Simulation summary

ordered ZrSe$_{1.5}$S$_{0.5}$ in Pmn2$_1$, No. 31 | r²SCAN | n$_a$: 3.439 | refractive index for light polarized along the b axis: 3.413 | refractive index for light polarized along the c axis: 2.341
Ga2Se3 in I41md | r²SCAN | refractive index for light polarized perpendicular to the c axis: 2.389 | refractive index for light polarized along the c axis: 2.314; vs experiment: Ga2Se3 (F-43m): refractive index 2.7 (Wemple-DiDomenico fit to the index from reflectance below the gap)
YInTeS in R3m, No. 160 | r2SCAN and r2SCAN+rVV10 | refractive index for light polarized perpendicular to the c axis: 2.977 | refractive index for light polarized along the c axis: 3.197
Ca$_2$VO$_3$(AsO$_4$) in Cm, No. 8 | r²SCAN | refractive index for light polarized along the b axis: 1.756 | refractive index for light polarized at θ = 4° from z and φ = 180° from x: 1.768 | refractive index for light polarized at θ = 86° from z and φ = 0° from x: 1.808
Al2BiAs in I-42d | r²SCAN | refractive index for light polarized perpendicular to the c axis: 3.320 | refractive index for light polarized along the c axis: 3.335
chalcopyrite beryllium silicon nitride in I$\bar{4}$2d, No. 122 | r²SCAN | refractive index for light polarized perpendicular to the c axis: 2.068 | refractive index for light polarized along the c axis: 2.076
Cu$_2$MgSiSe$_2$S$_2$ in Fmm2, No. 42 | r²SCAN | n$_a$: 2.501 | refractive index for light polarized along the b axis: 2.557 | refractive index for light polarized along the c axis: 2.638
Zn$_2$GeSe$_4$ in I$\bar{4}$, No. 82 | r²SCAN | refractive index for light polarized perpendicular to the c axis: 2.673 | refractive index for light polarized along the c axis: 2.688
CuBSe$_2$ in Pna2$_1$, No. 33 | r²SCAN | n$_a$: 2.947 | refractive index for light polarized along the b axis: 2.882 | refractive index for light polarized along the c axis: 2.986
Ca$_2$ZnSb$_2$ in Cmc2$_1$, No. 36 | r2SCAN and r2SCAN+rVV10 | n$_a$: 3.373 | refractive index for light polarized along the b axis: 3.324 | refractive index for light polarized along the c axis: 3.295
ordered MgSe$_{0.75}$S$_{0.25}$ in R3m, No. 160 | r2SCAN and r2SCAN+rVV10 | refractive index for light polarized perpendicular to the c axis: 2.035 | refractive index for light polarized along the c axis: 2.031
Nd$_3$TaO$_7$ in C222$_1$, No. 20 | r²SCAN | n$_a$: 2.089 | refractive index for light polarized along the b axis: 2.099 | refractive index for light polarized along the c axis: 2.062